Computed values

[MACE-MPA-0+D3(BJ) (machine-learned potential)] monoclinic Al₆P₃As₂Sb [Cm, no. 8] (remark: without LO-TO splitting): ω_max(Γ) = 434 1/cm
[GFN1-xTB (tight binding)] tetragonal ordered InP₀.₅As₀.₅ [P4̄m2, no. 115], +1.5% [001] uniaxial strain (remark: without LO-TO splitting): ω_max(Γ) = 325 1/cm
[PBEsol] SnPtSe4, sheet, +0.5% biaxial strain in its plane (remark: without LO-TO splitting): ω_max(Γ) = 236 1/cm
[PBEsol] M-YNbO₄, +2.25% axial strain along [001] at fixed cross-section (remark: without LO-TO splitting): ω_max(Γ) = 786 1/cm; vs lab value: unstrained YNbO4 (M fergusonite (monoclinic), C2/c): highest zone-centre phonon = 832 cm⁻¹ (Raman-active modes only, Raman spectroscopy)
[LAK] CuCl [Fm-3m] (remark: without LO-TO splitting): ω_max(Γ) = 87 1/cm; vs lab value: CuCl (F-43m): highest zone-centre phonon = 173 cm⁻¹ (single crystal, 80 K, Raman)
[PBE] orthorhombic GaBPSb [Pmm2, no. 25] (remark: without LO-TO splitting): ω_max(Γ) = 687 1/cm
[SevenNet-l3i5 (machine-learned potential)] rhombohedral Mg₃Zn₂S₃Se₂ [R3m, no. 160] (remark: without LO-TO splitting): ω_max(Γ) = 370 1/cm
[MACE-MPA-0+D3(BJ) (machine-learned potential)] trigonal ordered MoS₁.₅Se₀.₅ [P3m1, no. 156] (remark: without LO-TO splitting): ω_max(Γ) = 479 1/cm